Cu3Ga intermetallic [Fm-3m] by PBEsol → density of states within about 0.2 eV of the Fermi energy 0.268 states/eV per atom, average Fermi velocity 11.77 10⁵ m/s
In4GaN4As [I-4m2] by rev-vdW-DF2 → density of states within about 0.2 eV of the Fermi energy 0.138 states/eV per atom
HfCo2NiSi5 [P3m1], +1.6% uniaxial strain along [0001] by WC → density of states within about 0.2 eV of the Fermi energy 0.381 states/eV per atom
AgRhSe2 [R-3m] by PBEsol → density of states within about 0.2 eV of the Fermi energy 0.377 states/eV per atom, average Fermi velocity 3.107 10⁵ m/s
Pb2HfNbO6 [P4/mmm] by rSCAN (remark: doubtful) → density of states within about 0.2 eV of the Fermi energy 0.418 states/eV per atom
SnSi4C3Ge2 [Imm2], under biaxial strain of -1% in the (100) plane by rev-vdW-DF2 → density of states within about 0.2 eV of the Fermi energy 0.179 states/eV per atom, energy relative to the unstrained structure 1.390 meV atom⁻¹, mean in-plane stress (negative in compression) -1.256 GPa
manganese iron magnesium nitride MnFe2MgN [P4/mmm], under biaxial strain of +2% in the (001) plane by LDA+SOC → density of states within about 0.2 eV of the Fermi energy 0.929 states/eV per atom, largest on-site spin moment 1.349 μ_B, maximum magnitude of the site-projected orbital moment 0.035 μ_B
Te3Se4 [C2/m], at 6 gigapascals by rev-vdW-DF2 → density of states within about 0.2 eV of the Fermi energy 0.384 states/eV per atom
HfNb3C2P2 [P3m1], lattice fixed to that of TiNb3C2P2 by vdW-DF3-opt1 → density of states within about 0.2 eV of the Fermi energy 0.237 states/eV per atom
Pt3Rh3Al2 [Pmmm] by HSE06 → density of states within about 0.2 eV of the Fermi energy 0.449 states/eV per atom
Nb5W4Co [P4/mmm], +3% biaxial strain in the (100) plane by HSE06 (remark: not the ground state; doubtful) → density of states within about 0.2 eV of the Fermi energy 0.553 states/eV per atom, energy relative to the unstrained structure 36.09 meV atom⁻¹, mean in-plane stress (negative in compression) 10.75 GPa
titanium palladium nickel germanide Ti2Pd3NiGe3 [Amm2], under biaxial strain of -2.25% in the (001) plane by LDA → density of states within about 0.2 eV of the Fermi energy 0.947 states/eV per atom
hexagonal close-packed Sn by MS0 → density of states within about 0.2 eV of the Fermi energy 0.471 states/eV per atom, average Fermi velocity 13.52 10⁵ m/s, relative energy (diamond lattice taken as zero) 47.19 meV atom⁻¹
TaPCl [Cm], under biaxial strain of +2% in the (001) plane, other dimensions fixed by vdW-DF-C09 → density of states within about 0.2 eV of the Fermi energy 0.360 states/eV per atom, energy relative to the unstrained structure 9.371 meV atom⁻¹, mean in-plane stress (negative in compression) 3.855 GPa
Mg2CoSn [P63/mmc], +1% biaxial strain in the (0001) plane by HSE06 → density of states within about 0.2 eV of the Fermi energy 0.353 states/eV per atom
rock-salt ScP [Fm-3m] by PBEsol → density of states within about 0.2 eV of the Fermi energy 0.133 states/eV per atom, Hill shear modulus 65.81 GPa, VRH-averaged elastic modulus E 163.1 GPa, second-order elastic constant C11 241.3 GPa, second-order elastic constant C12 35.86 GPa, second-order elastic constant C44 48.46 GPa
Ca3Ag2Ga [P4/mmm], +2% biaxial strain in the (100) plane by rev-vdW-DF2 → density of states within about 0.2 eV of the Fermi energy 0.615 states/eV per atom
MnCoPtAl intermetallic [F-43m], under biaxial strain of +1% in the (110) plane by TPSS → density of states within about 0.2 eV of the Fermi energy 0.214 states/eV per atom, average Fermi velocity 7.584 10⁵ m/s, spin polarization ratio near the Fermi energy 89.81 %, largest on-site spin moment 3.471 μ_B
MgRh4Ga3 [R-3m], at 8 GPa by r2SCAN → density of states within about 0.2 eV of the Fermi energy 0.174 states/eV per atom
LuZrInAl [P4mm] by r2SCAN → density of states within about 0.2 eV of the Fermi energy 0.894 states/eV per atom, average Fermi velocity 3.252 10⁵ m/s
ZnOsPd6 intermetallic [P4/mmm] by PBEsol → density of states within about 0.2 eV of the Fermi energy 0.991 states/eV per atom
CaAg2PbSSe3 [P1], at 1 gigapascals by HSE06 → density of states within about 0.2 eV of the Fermi energy 0.350 states/eV per atom
FeAl [Pm-3m], +1% uniaxial strain along [110] by MS0 (remark: doubtful: the cells may be in different spin or electronic states, so their differences needn't come from the stated change) → density of states within about 0.2 eV of the Fermi energy 0.475 states/eV per atom, average Fermi velocity 3.956 10⁵ m/s, spin polarization ratio near the Fermi energy -63.55 %, largest on-site spin moment 0.753 μ_B, energy relative to the unstrained structure -48.73 meV atom⁻¹, uniaxial tensile stress (negative in compression) -7.973 GPa [experimental value: unstrained FeAl (Pm-3m): ordered moment = 0 μB (for Fe)]
La4RuAg2 intermetallic [C2/m], at 6 gigapascals by HSE06 → density of states within about 0.2 eV of the Fermi energy 0.538 states/eV per atom